HSE06+D3 run on SiSe2 (P-3m1), (0001)-plane biaxial strain: +1.5% finished: calculated bandgap = 1.21 eV; vs experiment: unstrained SiSe2 (phase not stated): band gap 2.4 eV
hybrid DFT (HSE06) run on TaNbFe (Fmmm) finished: calculated bandgap = 0.00 eV
hybrid DFT (HSE06) run on AgAlTe2 (I-42d) finished: calculated bandgap = 2.07 eV; vs experiment: band gap 2.2 eV (chalcopyrite)
HSE06+D3(BJ) run on Na2Y2SbCl5 (I4/mmm), at 1 GPa finished: calculated bandgap = 0.75 eV
LC-ωPBE run on SO3 (P-42_1c), at 4 GPa finished: calculated bandgap = 13.61 eV
hybrid DFT (HSE06) run on CoNi2Pd3 (R32) finished: calculated bandgap = 0.00 eV
DFT (LDA) run on YZr2Ge4 (Immm) finished: calculated bandgap = 0.00 eV
hybrid DFT (HSE06) run on Ca3GeO (Imma), +2% axial strain in the [100] direction finished: calculated bandgap = 0.54 eV; vs experiment: Ca3GeO (Imma): optical gap 0.8 eV (from a Tauc plot for a direct gap, at room temperature, by diffuse reflectance, on a pressed powder)
r2SCAN-L run on D022 VNi3 finished: calculated bandgap = 0.00 eV
OFR2 run on LaPd4Al3 (R-3m) finished: calculated bandgap = 0.00 eV
HSE06@PBE run on GeSi13 (Cm), at 1 GPa finished: calculated bandgap = 1.10 eV
hybrid DFT (HSE06) run on Ag3Zn6Ga2BO12 (I222), (010)-plane biaxial strain: +0.75% finished: calculated bandgap = 1.69 eV
hybrid DFT (HSE06) run on FePd4Ni4 (C2/m), +2% biaxial strain in the (100) plane finished: calculated bandgap = 0.00 eV
PBEsol+DMFT run on α-MoB2, (11-20)-plane biaxial strain: +3% finished: calculated bandgap = 0.00 eV; vs experiment: unstrained MoB2 (hexagonal, P6/mmm): band gap 0 eV (metallic, no gap)
DFT (LDA) run on CrPd2PtNi4 (P4/mmm) (remark: not the ground state) finished: calculated bandgap = 0.00 eV
DFT (r2SCAN) run on Au2SnSb (P-6m2) finished: calculated bandgap = 0.00 eV